r²SCAN run on RuLiF₆ (P312) (remark: without LO-TO splitting) finished: highest zone-center phonon = 655 cm-1
Stillinger-Weber (force field) run on ZnCd₂SSe₂ (P3m1) (remark: without LO-TO splitting) finished: highest zone-center phonon = 421 cm-1
GGA-PBEsol run on ZnMg₆O₇ (R3̄m), at 2 GPa (remark: without LO-TO splitting) finished: highest zone-center phonon = 691 cm-1
SevenNet-0 (machine-learned potential) run on Mg3Er (Fm-3m) (remark: without LO-TO splitting) finished: highest zone-center phonon = 189 cm-1
r²SCAN run on SiGe (Amm2) (remark: without LO-TO splitting) finished: highest zone-center phonon = 477 cm-1 [experimental value: Si0.5Ge0.5 (diamond-type random alloy, Fd-3m): highest zone-centre phonon 490 cm⁻¹ (film, 300 K, Raman scattering)]
r²SCAN run on K2NaLiSSe (Pmm2), -0.5% biaxial strain in the (100) plane (remark: without LO-TO splitting) finished: highest zone-center phonon = 305 cm-1
PET-OMAD-S+D3(BJ) (machine-learned potential) run on seleninyl fluoride (Pca2₁) (remark: without LO-TO splitting) finished: highest zone-center phonon = 907 cm-1
SevenNet-0 (machine-learned potential) run on RhIrBaO₆ (P312), ε_[0001] = +0.5%, uniaxial (remark: without LO-TO splitting) finished: highest zone-center phonon = 591 cm-1
HSE06 run on Pt5Pb (Cmmm) (remark: without LO-TO splitting) finished: highest zone-center phonon = 171 cm-1
SevenNet-l3i5 (machine-learned potential) run on Y2SbO2 (I4/mmm) (remark: without LO-TO splitting) finished: highest zone-center phonon = 506 cm-1
HSE06 run on Ta₆As₅P (P6̄2m) (remark: without LO-TO splitting) finished: highest zone-center phonon = 362 cm-1
r²SCAN run on InAl3PAs3 (Pmm2), -1% uniaxial strain along [010] (remark: without LO-TO splitting) finished: highest zone-center phonon = 424 cm-1
PET-OMAD-S (machine-learned potential) run on ZnPd₃ (Pm3̄m), (001) biaxial strain, ε = +0.75% (remark: without LO-TO splitting) finished: highest zone-center phonon = 228 cm-1
GGA-PBEsol run on AlZnNiLa (R3m) (remark: without LO-TO splitting) finished: highest zone-center phonon = 320 cm-1
r²SCAN+D3(BJ) run on Zr₃S₃Se₂Te (P3m1), (0001) biaxial strain, ε = -1.6% (remark: without LO-TO splitting) finished: highest zone-center phonon = 343 cm-1
r²SCAN run on In₃Ga₅N₈ (P3m1) (remark: without LO-TO splitting) finished: highest zone-center phonon = 725 cm-1
GGA-PBEsol run on Hg₃CdTe₄ (I4̄2m), at 1 GPa (remark: without LO-TO splitting) finished: highest zone-center phonon = 156 cm-1
r²SCAN+D3(BJ) run on 3R-tantalum diselenide (R3m), at 2 GPa (remark: without LO-TO splitting) finished: highest zone-center phonon = 258 cm-1
r²SCAN run on BaEu4Cd (P4/mmm), on the lattice of BaEu4Y (remark: doubtful: it relaxed to a cell whose proportions differ from the given one's by over 8%; without LO-TO splitting) finished: highest zone-center phonon = 87 cm-1
SOGGA11 run on Sn₂In₃ (P3̄m1) (remark: without LO-TO splitting) finished: highest zone-center phonon = 120 cm-1
GGA-PBEsol run on Al₃InAsSb₃ (Cm), at 2 GPa (remark: without LO-TO splitting) finished: highest zone-center phonon = 362 cm-1
r²SCAN run on AlCdRhIr (F4̄3m) (remark: without LO-TO splitting) finished: highest zone-center phonon = 257 cm-1
EAM (force field) run on Pt₅W (P6̄2m), at 3 GPa (remark: without LO-TO splitting) finished: highest zone-center phonon = 154 cm-1
MACE-MPA-0 (machine-learned potential) run on SnAg₂Sb (R3m) (remark: without LO-TO splitting) finished: highest zone-center phonon = 109 cm-1